Calculated properties

Compound; Symmetry; lab value; Functional; Remark; Volume [Å^3/atom]
HfZrIrGa3; R3m; -; PBEsol; -; 16.3
HMgOF; Pmn21; HMgOF (Pnma): volume 9.10 Å³/atom (diffraction); PBEsol; -; 8.7
Cu3AgGa2Al2Te8; C2; -; PET-OMAD-S (machine-learned potential); -; 27.7
KTlS; P21/m; -; r2SCAN; -; 31.8
Zr2Co2Li; Immm; -; PBEsol; -; 15.1
Ca3Ni7SiGe; R3m; -; HSEsol; -; 14.5
ReNi4; I4/m; -; r2SCAN+rVV10; -; 11.1
ZnIn2SeS3; Cm; -; PBEsol; -; 24.2
FePt2; I41/amd; -; PBEsol; -; 14.0
InGaAl4P2Sb4; Cm; -; MS-PBEl; -; 27.4
TaMn5Al4; P4/mmm; -; MACE-MPA-0 (machine-learned potential); -; 13.4
Ag2Cu7; Immm; -; r2SCAN+D4; -; 12.6
Cs2MgSi; Cmcm; -; vdW-DF; -; 44.5
CmO; Fm-3m; -; HSEsol; not the ground state; 14.8
PtGaGe; F-43m; -; r2SCAN; -; 17.7
TiAl2; Pmmn; TiAl2 (Cmmm): volume 16.09 Å³/atom (diffraction); PBEsol; -; 16.3